First-principles data

Within MACE-MPA-0 (machine-learned potential), Co₃PdCu₂ in P3m1 is found to have an incompressibility of 163 GPa.
ScPb₂TaO₆ in Pmm2 ((001) plane strained biaxially by -1%) was studied in PBEsol, where its m_e* equals 0.32 m₀.
FeLa2BiO6 in R-3 was studied in PBEsol, where its volume equals 14.3 Å³/atom.
Ta₃W₂C₅ in R-3m was studied in PET-MAD-S 1.6 (machine-learned potential), where its volume equals 10.8 Å³/atom.
ordered Li₃OCl₀.₅Br₀.₅ in P4/mmm was studied in TPSS, where its calculated smallest direct gap equals 4.835 eV.
Within PBEsol, ScHfIr₄ in F-43m is found to have a formation energy per atom of -0.68 eV/atom.
ordered Sn₀.₅Ge₀.₅TiO₄ in Pmmm (+1.6% axial strain along [001] at fixed cross-section) was studied in MS2, where its calculated smallest direct gap equals 1.732 eV.
ZrTi2MoN4 in R3m (at 3 GPa) was studied in PBE, where its volume strain ε_V equals -1.054 %.
Within PBE, SrPbHf2O6 in P4/mmm (on the lattice of SrPbTi2O6) (remark: doubtful) is found to have a hole eff. mass (directional harmonic avg.) of 1.697 m₀.
TaW2Re in F-43m was studied in PBE (remark: doubtful), where its DOS within ~0.2 eV of E_F equals 0.441 states/eV per atom.
Within GFN1-xTB (tight binding), 2H-tungsten diselenide is found to have a Voigt–Reuss–Hill shear modulus of 40.09 GPa, an aggregate Young's modulus Y (VRH) of 96.76 GPa, a C11 of 183.3 GPa, a C12 of 24.11 GPa and a C13 of 11.90 GPa. In experiments on WSe2 (P63/mmc), the Young's modulus is 258.6 GPa (monolayer).
Within PW91, ordered Mg₀.₅Zn₀.₅O in P3m1 is found to have a calculated bandgap of 1.84 eV. Experiment gives Mg0.5Zn0.5O (alloy) a band gap of 4.5 eV (film, metastable solid solution).
Na3Bi2PS6 in P-3m1 was studied in PBEsol, where its formation energy per atom equals -0.72 eV/atom.
rock-salt SrSe in Fm-3m was studied in rSCAN, where its volume equals 30.8 Å³/atom. In the lab, it shows a volume of 30.23 Å³/atom (diffraction).
Within PBE+D4+SOC, trigonal tellurium (remark: without LO-TO splitting) is found to have a highest-frequency Γ mode without LO–TO splitting of 125 cm-1. In experiments on it, the highest zone-centre phonon is 141.2 cm⁻¹ (powder, Raman).
Within PBE, rhombohedral BTO (strained +4.5% in shear between [0001] and [11-20]) is found to have a mean nearest-neighbour distance of 2.054 Å, a shortest Ti–X distance (X in the first shell) of 1.840 Å and a longest Ti bond length in the first coordination shell of 1.946 Å.